Computed values

Compound	Space group	System	Theory	Remark	Result	lab value
cubic Laves phase ZrMo2	-	-	MS2	-	energy of formation -0.11 eV per atom	formation enthalpy = -17.4 kJ/mol (powder, high-temperature direct synthesis calorimetry)
B2 HfRu	Pm-3m	-	HSEsol	-	energy of formation -1.01 eV per atom	formation enthalpy = -183.6 kJ/mol (calorimetry)
wolframite-type MgMoO4	-	-	r²SCAN	-	static permittivity 14.5	MgMoO4 (C2/m): static permittivity = 7.07 (ceramic, at microwave frequency)
cotunnite (PbCl2)	-	-	HSEsol	-	calculated least direct gap 4.89 eV	band gap = 4.86 eV (orthorhombic, 5 K, from n=1 and n=2 excitons, assumed hydrogenic, exciton series)
orthorhombic BaBr2	Pnma	r2SCAN+rVV10 optimized structure	G0W0 from PBE	-	calculated band gap 6.54 eV	-
1T-ZrS2	P-3m1	r2SCAN+rVV10 optimized structure	G0W0 from PBE	-	calculated band gap 1.83 eV	band gap = 1.82 eV
delta-TaN	-	-	OFR2	-	energy of formation -0.98 eV per atom	TaN (phase not stated): formation enthalpy = -59 kcal/mol (298 K)
pyrite FeS2	-	-	HSE06+D3	-	spin moment of Fe 0.00 μB	-
B2 ZrRu	-	-	rVV10	-	volume 17.9 Å³ per atom	volume = 17.16 Å³/atom (diffraction)
wolframite-type FeWO4	-	-	LAK	-	spin moment of Fe 3.42 μB	ordered moment = 4.75 μB (for Fe, 30 K, neutron powder diffraction)
Sr-åkermanite (Sr2MgSi2O7)	-	-	RPBE	-	energy of formation -2.83 eV per atom	formation enthalpy = -921.74 kcal/mol (298 K)
2H-SnS2	P-3m1	-	PBE0, Reuss's bound, as under hydrostatic pressure	-	bulk modulus 3 GPa	bulk modulus = 29 GPa (berndtite, single crystal, linear P-V fit to 5 GPa, static compression)
CeSn3 intermetallic	Pm-3m	-	PBEsol	-	elastic constant C33 105 GPa; elastic constant C44 46.4 GPa; elastic constant C66 46.4 GPa	-
diaspore (AlO(OH))	Pnma	-	r²SCAN	-	bulk modulus 155 GPa	bulk modulus = 145.3 GPa (ultrasonics by Haussühl)
wurtzite BeO	P63mc	-	B3LYP	of the electrons alone, at long wavelengths	refractive index 1.70; birefringence 0.0163	refractive index = 1.719 (hexagonal, 293 K), size of the birefringence = 0.014 (single crystal)
HgIn2S4	Fd-3m	-	r2SCAN+D4	-	lattice constant a 10.901 Å	a = 10.83 Å (spinel)